First-principles data

1. LuSc3C2F4 (space group Cm, #8): rVV10 cell volume per atom 13.7 Å³ per atom
2. Rb2MgCdF6 (space group Fm-3m, #225): PBEsol cell volume per atom 15.1 Å³ per atom
3. ordered Mg0.25Hg0.75S (space group I-42m, #121): r2SCAN cell volume per atom 25.1 Å³ per atom
4. Nb2AuC (space group R3m, #160): PET-OMAD-S (machine-learned potential) cell volume per atom 14.6 Å³ per atom
5. GaAl2N3 (space group P63mc, #186): PET-OMat-S (machine-learned potential) cell volume per atom 11.0 Å³ per atom
6. WMo3S6Te2 (space group P3m1, #156), +1.2% (0001) biaxial strain: rVV10 cell volume per atom 20.8 Å³ per atom
7. Ta5Mo (space group P-3m1): HSE03 cell volume per atom 17.6 Å³ per atom
8. Fe2GaV (space group Fm-3m, #225), -2.25% (001) biaxial strain: r2SCAN+SOC cell volume per atom 11.0 Å³ per atom
9. Pb2ZnO2Br2 (space group C2/m, #12): LDA cell volume per atom 20.1 Å³ per atom
10. YAgS2 (space group C2, #5): vdW-DF-cx cell volume per atom 21.6 Å³ per atom
11. MgTe (space group F-43m), +2% uniaxial strain along [001]: LAK cell volume per atom 34.8 Å³ per atom [lab value: unstrained MgTe (P63mc): volume 32.42 Å³/atom (diffraction)]
12. FeAu2Cu (space group P4/mmm, #123): PBEsol cell volume per atom 14.3 Å³ per atom
13. Cu2AlInW4O16 (space group C2, #5): PET-MAD-S 1.6 (machine-learned potential) cell volume per atom 11.1 Å³ per atom
14. ZrAu3 (space group I4/mmm, #139): HSE06 cell volume per atom 18.3 Å³ per atom
15. RuPt5 (space group Cmmm, #65): r2SCAN+rVV10 cell volume per atom 14.8 Å³ per atom
16. K2NaSb (space group F-43m, #216): PBEsol cell volume per atom 32.4 Å³ per atom
17. Hf2SnSe6 (space group P-3m1, #164), +1% (0001) biaxial strain: HSE06+D3 cell volume per atom 26.3 Å³ per atom
18. Al2B2NAs3 (space group Cm): PBEsol cell volume per atom 15.4 Å³ per atom
19. B2 MnPd (space group Pm-3m, #221): HISS (remark: not the ground state) cell volume per atom 15.8 Å³ per atom [lab value: volume 15.63 Å³/atom (diffraction)]
20. YZrZn2 (space group Fm-3m): HSE06 cell volume per atom 20.6 Å³ per atom
21. Ti2CrN (space group P-3m1): PET-OMat-S (machine-learned potential) cell volume per atom 12.5 Å³ per atom
22. bismuth triselenide (Bi2Se3) (space group P21/m, #11): SCAN+rVV10 cell volume per atom 30.4 Å³ per atom [lab value: Bi2Se3 (R-3m): volume 28.38 Å³/atom (diffraction)]
23. Ti2WPt (space group Fm-3m, #225): r2SCAN+rVV10 cell volume per atom 15.4 Å³ per atom
24. RbK2TlBr4 (space group P2/m, #10): WC cell volume per atom 36.5 Å³ per atom